Simulation summary

DFT-r2SCAN gives Na3RhPu3S8 (R-3m) a volume of 23.6 Å³/atom.

r²SCAN+rVV10 predicts that LiH6I (Immm) has a volume of 16.0 Å³/atom.

r²SCAN+U gives KVPO4·H2O (Pmn21) a volume of 11.2 Å³/atom.

DFT-r2SCAN gives MnZnGa2 (P4/mmm) a volume of 14.7 Å³/atom.

DFT-r2SCAN predicts that InF2 (C2/m) has a volume of 14.8 Å³/atom.

DFT-r2SCAN predicts that TiPdSn (P63/mmc) has a volume of 17.7 Å³/atom.

DFT-r2SCAN predicts that ScFe2Ge2 (Pbcm) has a volume of 14.5 Å³/atom.

DFT-r2SCAN gives Ti5Pt4Ga (P4/mmm) a volume of 15.4 Å³/atom.

DFT-r2SCAN predicts that Ti4NiPd (P4/mmm) has a volume of 15.2 Å³/atom.

r²SCAN+U predicts that TlFeSbF6 (P1) has a volume of 17.1 Å³/atom.

DFT-r2SCAN gives MgFeRu4Ga2 (P4/mmm) a volume of 13.5 Å³/atom.

DFT-r2SCAN gives V2MoPt (P4/mmm) a volume of 14.4 Å³/atom.

r²SCAN+rVV10 gives Sr3BiS4 (I4/mmm) a volume of 26.9 Å³/atom.

DFT-r2SCAN predicts that MoSi2 (Pnma) has a volume of 14.1 Å³/atom. In the lab, MoSi2 (I4/mmm) shows a volume of 13.42 Å³/atom (diffraction).

DFT-r2SCAN gives LaPt4Al (Cmmm) a volume of 18.3 Å³/atom.

r²SCAN+rVV10 gives RbAs4O6F (P6/mmm) a volume of 17.5 Å³/atom.

DFT-r2SCAN gives CaZrPt2As2 (P63/mmc) a volume of 19.8 Å³/atom.

r²SCAN+U+rVV10 predicts that Cs3Fe2Br9 (P63/mmc) has a volume of 32.6 Å³/atom. Experimentally, it has a volume of 32.70 Å³/atom (299 K, diffraction).

DFT-r2SCAN gives Dy3Mn3Ga2Si (P-62m) a volume of 19.9 Å³/atom. In experiments on it, the volume is 19.87 Å³/atom (diffraction).

DFT-r2SCAN predicts that FrIrO3 (P63/mmc) has a volume of 18.9 Å³/atom.

r²SCAN+rVV10 gives CdAs2 (P21/c) a volume of 27.0 Å³/atom.

DFT-r2SCAN predicts that CaRu2AsP (I4mm) has a volume of 17.1 Å³/atom.

r²SCAN+rVV10 gives C18H24CdN10O6 (P-1) a volume of 9.1 Å³/atom.

DFT-r2SCAN gives K4Cd2PbSn (Amm2) a volume of 38.3 Å³/atom.